## antimony sulfide bromide (SbSBr) (space group Pnma), +2.25% biaxial strain in the (001) plane, other dimensions held
PBE+D4 results
calculated band-gap energy: 1.58 eV
measured: unstrained SbSBr (Pnma): band gap = 2.2 eV (single crystal, photoconductivity spectrum)

## BiSbSe₃ (space group R3m)
PBE+D3(BJ) results
G_VRH: 25.32 GPa
Hill-averaged Young's modulus: 62.89 GPa
C11: 89.99 GPa
C12: 24.54 GPa
C13: 25.69 GPa
C33: 48.38 GPa

## tetrairon mononitride (Fe₄N) (space group R3̄m)
PBEsol results
mean density of states in a window of roughly ±0.2 eV centred on EF: 1.053 states/eV per atom
spin polarization near EF: 2.66 %
energy relative to the P4̄3m phase: -158.7 meV atom⁻¹

## Tl₂ClBr (space group P4/mmm)
GW (G0W0@PBE) results
calculated smallest direct gap: 3.273 eV

## Ni₂CoRu (space group Cc), +2.4% uniaxial strain along [100], other dimensions held
PBE results
magnetic moment per atom: 0.79 μB per atom

## tellurium (Te) (space group Pm3̄m), at 4 GPa
r2SCAN results
mean density of states in a window of roughly ±0.2 eV centred on EF: 0.510 states/eV per atom
mean Fermi speed: 16.73 10⁵ m/s

## Li₆CS (space group P6̄m2)
SevenNet-l3i5 (machine-learned potential) results
lowest optical phonon frequency at Γ (imaginary shown as negative): 100.9 cm^-1

## indium(II) sulfide (InS) (space group Pnnm)
PBE results
harmonic mean of the directional hole effective masses: 0.672 mₑ

## InZnFeCr (space group P4mm)
PBE results
magnetic moment per atom: 1.33 μB per atom

## MnSrSO₂ (space group P4/mmm)
LDA results
remark: not the ground state
V/N: 13.4 Å3/atom

## alpha-germanium
LDA results
G_VRH: 54.97 GPa
Hill-averaged Young's modulus: 131.8 GPa
C11: 127.6 GPa
C12: 45.38 GPa
C44: 66.75 GPa
measured: shear modulus = 56.6 GPa (diamond, isotropic polycrystal average), Young's modulus = 131.6 GPa (isotropic aggregate from single-crystal data), C11 = 126 GPa (diamond, 300 K), C12 = 47.9 GPa (diamond, single crystal), C44 = 67.1 GPa (at room temperature, by ultrasonic waves, on a single crystal)

## B12GeC2 (space group Cm)
GLLB-SC results
remark: doubtful
electron band mass: 0.42 mₑ

## tetragonal perovskite lead(II) titanate
PBEsol results
V/N: 12.6 Å3/atom
measured: volume = 12.62 Å³/atom (298 K, diffraction)

## AgCoEu₂ (space group P4/mmm)
PET-OMat-S (machine-learned potential) results
G_VRH: 18.32 GPa
Hill-averaged Young's modulus: 47.60 GPa
C11: 62.33 GPa
C12: 21.18 GPa
C13: 32.53 GPa
C33: 59.84 GPa

## RuWTa₂ (space group P4/mmm)
PBE results
mean density of states in a window of roughly ±0.2 eV centred on EF: 0.456 states/eV per atom

## VBiSe₄ (space group P2₁/m), started as P21/m
PET-OMat-S (machine-learned potential) results
energy relative to the Cmcm phase: -8.19 meV atom⁻¹

## Ti2Ag (space group I4/mmm)
PBEsol results
mean density of states in a window of roughly ±0.2 eV centred on EF: 0.749 states/eV per atom
mean Fermi speed: 3.167 10⁵ m/s
Drude plasma energy ħω_p averaged over directions: 4.041 eV
in-plane Drude plasma frequency: 3.768 eV
intraband plasma frequency ωp (E ∥ c): 4.537 eV
(ρλ)_avg over directions: 12.73 10⁻¹⁶ Ω m²

## C15 HfNi2 (space group Fd-3m)
rSCAN results
V/N: 13.5 Å3/atom
measured: volume = 13.72 Å³/atom (diffraction)

## MoSeTe (space group P6₃mc), -1.6% biaxial strain in the (0001) plane
PBE+D3(BJ) results
lowest optical phonon frequency at Γ (imaginary shown as negative): 32.32 cm^-1

## ScSi₂NbO₈ (space group I4̄m2)
PBEsol results
harmonic mean of the directional hole effective masses: 2.482 mₑ

## tetragonal hafnium(IV) oxide
AM05 results
calculated band-gap energy: 4.59 eV
measured: HfO2 (phase not stated): band gap = 5.68 eV

## Au₃AgO₂ (space group R3̄m)
PBEsol results
electron band mass: 0.73 mₑ

## PbSrPBr, nanosheet, on the lattice of SrPbPI
PBEsol results
calculated band-gap energy: 1.20 eV

## wurtzite SiGe (space group P63mc)
PBE results
energy relative to the R3m phase: 15.33 meV atom⁻¹